First-principles data

[PBE+D3(BJ)] tetragonal Ti2CS2 [I4/mmm], at a pressure of 6 GPa: volume = 14.9 Å³/atom
[DFT-LDA] ZrSnSe4 [Cmmm]: volume = 26.1 Å³/atom
[GGA-PBE] PrCo6Ge6 [Cmcm]: volume = 14.0 Å³/atom
[GGA-PBE] monoclinic NbW2Mo [Pm]: volume = 16.4 Å³/atom
[RPBE] Ba2YNbO6 [Fm-3m], +0.5% biaxial strain in the (111) plane: volume = 16.0 Å³/atom [lab value: unstrained Ba2YNbO6 (Fm-3m): volume = 14.99 Å³/atom (diffraction)]
[GGA-PBEsol] orthorhombic TiTa [Pmmn]: volume = 17.3 Å³/atom
[rev-vdW-DF2] trigonal W2STe3 [P3m1]: volume = 23.3 Å³/atom
[r2SCAN meta-GGA] Ti6C5N [C2/m]: volume = 10.0 Å³/atom
[rev-vdW-DF2] tetragonal HfO2 [I4/m]: volume = 14.2 Å³/atom [lab value: HfO2 (P21/c): volume = 11.53 Å³/atom (diffraction)]
[PET-OMAD-S+D3(BJ) (machine-learned potential)] monoclinic CuTe2Br [P2_1/c] (remark: doubtful: it relaxed to a cell whose proportions differ from the given one's by over 8%): volume = 24.6 Å³/atom [lab value: volume = 28.44 Å³/atom (diffraction)]
[PET-OMat-S (machine-learned potential)] orthorhombic Fe3PtNi8 [Pmmm]: volume = 11.5 Å³/atom
[DFT-LDA] CdCl2-type NiCl2 [R-3m]: volume = 18.0 Å³/atom [lab value: volume = 20.31 Å³/atom (diffraction)]
[GGA-PBEsol] orthorhombic ZrSiO4 [Cmmm]: volume = 10.3 Å³/atom [lab value: ZrSiO4 (I41/amd): volume = 10.86 Å³/atom (diffraction)]
[rev-vdW-DF2] hexagonal InB3N4 [P-6m2]: volume = 12.1 Å³/atom
[GGA-PBEsol] Ga2InAsSb2 [Imm2]: volume = 28.4 Å³/atom
[GGA-PBE] monoclinic InGaAs2 [Cm], -2.4% strain applied along the [100] axis: volume = 26.4 Å³/atom
[DFT-LDA] wurtzite InAs [P6_3mc], biaxially strained by +3% in the (0001) plane: volume = 28.7 Å³/atom [lab value: unstrained InAs (F-43m): volume = 27.79 Å³/atom (diffraction)]
[EAM (force field)] rhombohedral CoNi2Cu2 [R-3m], biaxially strained by -1% in the (0001) plane: volume = 11.2 Å³/atom
[GFN1-xTB (tight binding)] monoclinic Si8C3Ge5 [Cm], biaxially strained by +2.4% in the (001) plane: volume = 19.0 Å³/atom
[EAM (force field)] FePtNi2 [Pmma]: volume = 11.7 Å³/atom
[GGA-PBEsol] AlGa2P3 [Imm2]: volume = 20.2 Å³/atom
[GGA-PBEsol] orthorhombic Sn3C2Ge [C222_1]: volume = 20.3 Å³/atom
[GGA-PBEsol] NbW2Mo3 [C2/m], -0.8% biaxial strain in the (010) plane: volume = 15.6 Å³/atom
[GGA-PBEsol] trigonal HfCrSb2 [P-3m1], biaxially strained by +1% in the (0001) plane: volume = 21.8 Å³/atom